Simulation summary

formula & symmetry & system & method & result & observed \\
\hline
BaS$_2$O$_6$ & R3 & - & r2SCAN+D3(BJ) & computed lowest direct band-gap energy E$_{dir}$ 6.250 eV & - \\
wurtzite magnesium telluride & P6$_3$mc & -2% uniaxial strain parallel to [11-20] & GGA-PBEsol & computed lowest direct band-gap energy E$_{dir}$ 2.339 eV & unstrained MgTe (β, wurtzite, P63mc): band gap = 3.49 eV (direct) \\
IrAlS & Pmn2$_1$ & constrained to the IrGaS lattice & mBJ & computed lowest direct band-gap energy E$_{dir}$ 1.137 eV & - \\
ScAl$_3$N$_4$ & Pm & +2% equibiaxial strain in (100) & DD-RSH-CAM & computed lowest direct band-gap energy E$_{dir}$ 5.060 eV & - \\
Al$_3$As$_2$Bi & Imm2 & constrained to the Al$_3$As$_2$Sb lattice & GGA-PBEsol & computed lowest direct band-gap energy E$_{dir}$ 0.530 eV & - \\
La$_2$Y$_2$O$_4$TeSe & Amm2 & +2% biaxial strain parallel to (001), zero out-of-plane strain & HSE06 & computed lowest direct band-gap energy E$_{dir}$ 2.876 eV & - \\
Ca$_2$OsO$_6$ & P-3 & constrained to the Sr$_2$OsO$_6$ lattice & HSE06 & computed lowest direct band-gap energy E$_{dir}$ 1.981 eV & - \\
stannite AZTS & - & +1.5% biaxial strain parallel to (001), zero out-of-plane strain & HSE06 & computed lowest direct band-gap energy E$_{dir}$ 1.350 eV; elastic strain energy 3.806 meV per atom; average in-plane stress (tensile positive) 1.699 GPa & - \\
YNiSb & F-43m & - & HSE06 & computed lowest direct band-gap energy E$_{dir}$ 1.636 eV & - \\
CsZnScF$_6$ & P312 & - & HSE06 & computed lowest direct band-gap energy E$_{dir}$ 7.944 eV & - \\
strontium pyrotantalate (Sr$_2$Ta$_2$O$_7$) & C2/m & - & GGA-PBEsol & computed lowest direct band-gap energy E$_{dir}$ 4.663 eV & Sr2Ta2O7 (Cmcm): band gap = 4.6 eV \\
Ba$_2$CdB$_2$O$_6$ & C2/m & +2% uniaxial strain parallel to [010] & LDA & computed lowest direct band-gap energy E$_{dir}$ 3.421 eV & - \\
ScIn3N4 & P-43m & - & HISS & computed lowest direct band-gap energy E$_{dir}$ 2.771 eV & - \\
CdZn6Te7 & R3m & - & HSE06 & computed lowest direct band-gap energy E$_{dir}$ 1.925 eV & - \\
antimony mononitride (SbN) & C2/m & - & HSE06+D3(BJ) & computed lowest direct band-gap energy E$_{dir}$ 2.518 eV & - \\
GaAlSe$_3$ & R32 & constrained to the GaAlS$_3$ lattice & GGA-PBEsol & computed lowest direct band-gap energy E$_{dir}$ 1.002 eV & - \\
zinc-blende GaAs & F-43m & +2% biaxial strain in the (110) plane, other dimensions held & PBEsol+D3 & computed lowest direct band-gap energy E$_{dir}$ 0.149 eV & unstrained GaAs (F-43m): band gap = 1.43 eV (bulk) \\
dimagnesium silicate (Mg$_2$SiO$_4$) & I-42d & - & PBEsol+D3(BJ) & computed lowest direct band-gap energy E$_{dir}$ 4.449 eV & Mg2SiO4 (forsterite, Pnma): band gap = 8.7 eV (300 K, normal-incidence specular reflectance) \\
indium orthoniobate (InNbO$_4$) & F-43m & - & GGA-PBEsol & computed lowest direct band-gap energy E$_{dir}$ 4.449 eV & - \\
scheelite-type scandium orthovanadate & - & +2% biaxial strain parallel to (110), zero out-of-plane strain & r2SCAN+D3(BJ)-ATM & computed lowest direct band-gap energy E$_{dir}$ 2.714 eV & unstrained ScVO4 (I41/amd): optical gap = 3.49 eV (77 K, lowest band of the luminescence excitation spectrum) \\
cubic germanium monotelluride & Fm-3m & - & HISS & computed lowest direct band-gap energy E$_{dir}$ 0.547 eV & - \\
Sc$_2$InYN$_4$ & C2/m & - & HSE06 & computed lowest direct band-gap energy E$_{dir}$ 2.240 eV & - \\
3R-LaCuO$_2$ & - & - & OFR2 & computed lowest direct band-gap energy E$_{dir}$ 2.504 eV & - \\
stannite Cu2CdSnSe4 & I-42m & +3% uniaxial strain along [001] & HSE06 & computed lowest direct band-gap energy E$_{dir}$ 0.705 eV; elastic strain energy 2.887 meV per atom; uniaxial stress (tension positive) 1.255 GPa & unstrained Cu2CdSnSe4 (I-42m): band gap = 0.96 eV \\
indium sesquioxide (In$_2$O$_3$) & C2/m & - & HSE06 & computed lowest direct band-gap energy E$_{dir}$ 2.247 eV & In2O3 (cubic, Ia-3): band gap = 2.8 eV (direct) \\
LiBiOSe & P4/nmm & -1.5% equibiaxial strain in (001) & M06 & computed lowest direct band-gap energy E$_{dir}$ 3.304 eV & - \\
K$_2$NaTa$_3$O$_9$ & P-3m1 & - & DD-r2SCANH & computed lowest direct band-gap energy E$_{dir}$ 4.508 eV & - \\
In$_7$PAs$_6$ & R3m & -1% uniaxial strain parallel to [11-20] & HSE06 & computed lowest direct band-gap energy E$_{dir}$ 0.447 eV; elastic strain energy 0.747 meV per atom; uniaxial stress (tension positive) -0.852 GPa & - \\
AgRhS$_2$ & P3m1 & - & HSE06 & computed lowest direct band-gap energy E$_{dir}$ 1.902 eV; energy per atom referenced to the R-3m structure 73.33 meV per atom & - \\
AlBN$_2$ & P-4m2 & at 7.5 gigapascals & LDA & computed lowest direct band-gap energy E$_{dir}$ 3.013 eV & - \\
RbNaMgO$_2$ & C2/c & +3% biaxial strain parallel to (001), zero out-of-plane strain & r²SCAN & computed lowest direct band-gap energy E$_{dir}$ 3.130 eV & - \\
Ti$_2$PtNiGe$_2$ & R3m & +1% uniaxial strain parallel to [0001] & AM05 & computed lowest direct band-gap energy E$_{dir}$ 1.179 eV & - \\